Pt6GeSi2 (P31m) / MACE-MPA-0 (machine-learned potential) / bulk modulus: 180 GPa
Al2SiO5 (Cmcm) / mBJ / computed band gap: 7.63 eV [experiment: Al2SiO5 (Pnma): band gap 9.1 eV (single crystal, XPS valence edge plus core-level electron energy loss onset)]
InCuO (No. 67), P = 5 GPa / DFT-PBEsol / lattice constant a: 6.013 Å / lattice constant b: 8.829 Å / lattice constant c: 3.337 Å / density: 7.287 g/cm³ / mean distance to the nearest neighbour: 1.987 Å / shortest distance from In to its first shell of neighbours: 2.292 Å
boron antimonide, sheet / PBEsol+D3(BJ) / electron affinity: 4.24 eV
hexagonal perovskite caesium magnesium chloride, biaxially strained by -0.5% in the (0001) plane / DFT-PBE / hole mass (harmonic mean over directions): 2.265 m_e / energy relative to the unstrained cell: 0.272 meV/atom / mean in-plane stress, positive in tension: -0.155 GPa
BaAg2Se2 (No. 139) / DFT-PBE / volume: 25.4 Å³ per atom
W4MoN5 (P-6m2), +2% biaxial strain in the (0001) plane, other dimensions held / LAK / density of states within about 0.2 eV of the Fermi level: 0.575 states/eV per atom / energy relative to the unstrained cell: 19.39 meV/atom / mean in-plane stress, positive in tension: 15.08 GPa
tetragonal lead(II) titanate (No. 99), +0.75% uniaxial strain parallel to [110] / PBEsol0 / computed smallest direct gap: 4.564 eV
RuPtNiSi6 (No. 156) / MACE-MPA-0 (machine-learned potential) / lowest optical phonon at the zone centre (negative if imaginary): 41.85 cm⁻¹
In4B4As3Bi5 (Pmm2) / DFT-r2SCAN (remark: doubtful: it relaxed to a cell whose proportions differ from the given one's by over 8%) / volume: 26.0 Å³ per atom
MgSnO3 (R32) / SevenNet-l3i5 (machine-learned potential) / bulk modulus: 144 GPa
hafnium germanate (No. 65) / DFT-PBE / density: 7.743 g/cm³ / mean distance to the nearest neighbour: 1.959 Å / lattice constant a: 6.564 Å / lattice constant b: 6.700 Å / lattice constant c: 3.074 Å / mean distance from the Hf site to its 6 nearest neighbours: 2.074 Å
TlInClBr (No. 99) / DFT-r2SCAN (remark: doubtful) / mean electron effective mass: 0.19 electron masses
ZnHgSTe (P4/mmm) / DFT-PBEsol / bulk modulus: 72 GPa
AlB3N2As2 (No. 25) / rev-vdW-DF2 / volume: 13.6 Å³ per atom
Ga2AlPAs2 (No. 6), (001) in-plane biaxial strain of +2%, no out-of-plane cell relaxation / DFT-PBE / mean electron effective mass: 0.07 electron masses